DFT results

* monoclinic indium germanate: PBE length of lattice vector a 6.756 angstrom, unit-cell parameter b 8.949 angstrom, c-axis lattice parameter 5.005 angstrom, crystal density 5.476 g/cc, mean nearest-neighbour (NN) spacing 1.837 angstrom, lattice parameter β (conventional cell) 102.6 degrees [expt.: a = 6.647, b = 8.773, c = 4.918 Å (300 K, X-ray diffraction, on the paper's own axes)]
* YPb2TaO6 (space group Amm2): PBE length of lattice vector a 8.138 angstrom, unit-cell parameter b 6.200 angstrom, c-axis lattice parameter 6.422 angstrom, crystal density 7.997 g/cc, mean nearest-neighbour (NN) spacing 2.065 angstrom, minimum first-shell distance around Y 2.174 angstrom